According to r2SCAN, a freestanding sheet of SbI₃ (under an in-plane biaxial strain of +1.6%) has an ionization potential (IP) of 6.46 eV. According to PBEsol, monoclinic BaSrSb₄O₁₂ in P2/m (+2.25% [100] uniaxial strain, lateral dimensions fixed) has an axial stress under uniaxial loading (tensile positive) of 4.643 GPa. According to PBEsol, monoclinic Fe₇Co₅Ni₂ in P2/m (+2% strain applied along the [001] axis) has a cell parameter a of 6.164 Å, a unit-cell parameter b of 2.749 Å, a length of lattice vector c of 9.267 Å, a calculated density of 8.668 g/cm3, an average nearest-neighbor distance of 2.410 Å and a shortest Ni–neighbor distance in the first coordination shell of 2.405 Å. According to PBE, orthorhombic TiSi₂O₆ in C222 (at a pressure of 6 GPa) has a cell parameter a of 5.108 Å, a unit-cell parameter b of 9.271 Å, a length of lattice vector c of 5.815 Å, a calculated density of 2.413 g/cm3, an average nearest-neighbor distance of 1.640 Å and a shortest O–neighbor distance in the first coordination shell of 1.615 Å. At the r2SCAN+rVV10 level, 2H-MoTe2 in P63/mmc (+1.5% uniaxial strain along [11-20]) shows a length of lattice vector c of 14.16 Å, a calculated density of 7.478 g/cm3, an average nearest-neighbor distance of 2.720 Å, a shortest Te–neighbor distance in the first coordination shell of 2.720 Å, a longest Te–neighbour distance in the first coordination sphere of 2.732 Å and a mean transverse normal strain of -0.341 %. As measured, unstrained MoTe2 (P63/mmc) has a density of 7.7 g/cm³. As measured, unstrained MoTe2 (P63/mmc) has a = 3.52, c = 13.91 Å (single crystal, 100 K, single-crystal X-ray diffraction). According to r2SCAN, cubic W in Im3̄m has an average volume per atom of 16.0 Å³ per atom. As measured, it has a volume of 15.85 Å³/atom (diffraction). At the PBEsol level, rock-salt NiO (+2% (001) biaxial strain, out-of-plane dimension fixed) (remark: not the ground state) shows an average nearest-neighbor distance of 2.055 Å, a shortest Ni–neighbor distance in the first coordination shell of 2.055 Å and a longest Ni–neighbour distance in the first coordination sphere of 2.096 Å. At the r2SCAN level, tetragonal MgScS₂I in I4̄m2 (+1.5% biaxial strain parallel to (001)) shows a cell parameter a of 4.333 Å, a length of lattice vector c of 14.51 Å, a calculated density of 3.173 g/cm3, an average nearest-neighbor distance of 2.564 Å, a shortest S–neighbor distance in the first coordination shell of 2.426 Å and a longest S–neighbour distance in the first coordination sphere of 2.477 Å. At the PBEsol+D3(BJ) level, PbFCl-type BaFI (+1.6% [100] uniaxial strain, lateral dimensions fixed) shows a theoretical band gap E_g of 3.81 eV. According to PBEsol, rhombohedral Al₄NPAs₂ in R3m (remark: without LO-TO splitting) has a highest phonon wavenumber at q = 0 (without LO–TO splitting) of 676 cm-1. According to PBEsol, a freestanding sheet of NbW₂S₆ (uniaxially strained by +1.2% along a shortest lattice vector) has an E_vac − E_F of 5.79 eV. According to PBEsol, hexagonal K₂HgAs in P6₃/mmc (+2% biaxial strain parallel to (101̄0)) has a DOS within ~0.2 eV of E_F of 0.663 states/eV per atom, an energy relative to the unstrained structure of 1.379 meV per atom and an average of the two in-plane principal stresses (tension taken as positive) of 0.413 GPa. According to revTPSS, fcc Cu has an average volume per atom of 11.2 Å³ per atom. In the lab, Cu (Fm-3m) shows a volume of 11.58 Å³/atom (diffraction). At the PBEsol level, monoclinic Ge₃SiO₈ in C2/m shows an average volume per atom of 9.0 Å³ per atom. At the r2SCAN level, orthorhombic TaNb₂N₃ in Pmn2₁ (+0.8% biaxial strain parallel to (001)) shows a cell parameter a of 2.972 Å, a unit-cell parameter b of 8.712 Å, a length of lattice vector c of 5.085 Å, a calculated density of 10.31 g/cm3, an average nearest-neighbor distance of 2.229 Å and a shortest Nb–neighbor distance in the first coordination shell of 2.228 Å. At the PBE level, zinc-blende AlP in F-43m (remark: without LO-TO splitting) shows a highest phonon wavenumber at q = 0 (without LO–TO splitting) of 427 cm-1. Experiment gives it a zone-centre TO phonon of 54.5 meV (zincblende). According to WC, α-Ti has a DOS within ~0.2 eV of E_F of 1.130 states/eV per atom and a mean Fermi speed of 2.691 10⁵ m/s. According to r2SCAN, cubic Fe₇Ru in Im3̄m has an average volume per atom of 12.2 Å³ per atom. According to PBE, Tl2Ba2CuO6 in I4/mmm (+3% uniaxial strain along [110]) has a DOS within ~0.4 eV of E_F of 0.119 states/eV per atom, an energy relative to the unstrained structure of 4.039 meV per atom and an axial stress under uniaxial loading (tensile positive) of 2.626 GPa. At the PBE level, orthorhombic SrPbZr₂O₆ in Pmm2 (remark: doubtful) shows a hole conductivity effective mass (directional harmonic mean) of 1.899 m_0. At the PBE level, rhombohedral In₄GaSb₅ in R3m (-0.5% strain applied along the [112̄0] axis) shows a theoretical band gap E_g of 0.00 eV. In experiments on unstrained Ga0.2In0.8Sb (alloy, F-43m), the band gap is 0.23 eV (polycrystal, 300 K, electrical and optical). According to AM05, rhombohedral CdSiP₂ in R3m (remark: doubtful: it includes the strain energy of another functional's geometry) has a ΔH_f of 0.00 eV atom⁻¹. Experimentally, CdSiP2 (I-42d) has a formation enthalpy of -108.8 kJ/mol. At the HSE06 level, rhombohedral ScGaN₂ in R3̄m shows a theoretical minimum vertical band gap of 4.277 eV. According to PBEsol, monoclinic Ti₃SiO₈ in C2/m (-1% biaxial strain parallel to (001)) has an average volume per atom of 9.6 Å³ per atom. At the rSCAN level, wurtzite SiC (initial structure: wurtzite) shows a theoretical minimum vertical band gap of 4.486 eV. In the lab, SiC (cubic, F-43m) shows a smallest direct gap of 6.0 eV (300 K). At the r2SCAN+D3(BJ) level, trigonal NbMo₃C₂N₂ in P3m1 (+3.6% (0001) biaxial strain, out-of-plane dimension fixed) shows a theoretical band gap E_g of 0.00 eV. At the PBEsol level, rhombohedral Y₂NP in R3̄m (+0.8% strain applied along the [11̄00] axis) shows an average volume per atom of 17.9 Å³ per atom. At the PBE level, monoclinic SnGe₂O₆ in C2 shows a theoretical minimum vertical band gap of 2.608 eV. According to PBEsol, trigonal CaMg₂Bi₂ in P3̄m1 (remark: without LO-TO splitting) has a highest phonon wavenumber at q = 0 (without LO–TO splitting) of 234 cm-1. According to PBEsol, monoclinic ZrTaWSi₆ in P2 (-0.75% strain applied along the [010] axis) has a DOS within ~0.2 eV of E_F of 0.305 states/eV per atom, an energy relative to the unstrained structure of 1.135 meV per atom and an axial stress under uniaxial loading (tensile positive) of -3.366 GPa. At the r2SCAN level, Ti2Fe4SnC in P4/mmm (at 10 GPa) shows a DOS(E_F) of 0.099 states/eV per atom. At the PET-OMat-S (machine-learned potential) level, tetragonal LiLaV₂O₇ in I4̄m2 shows a lowest zone-center optical phonon frequency (negative if imaginary) of -228.1 cm-1.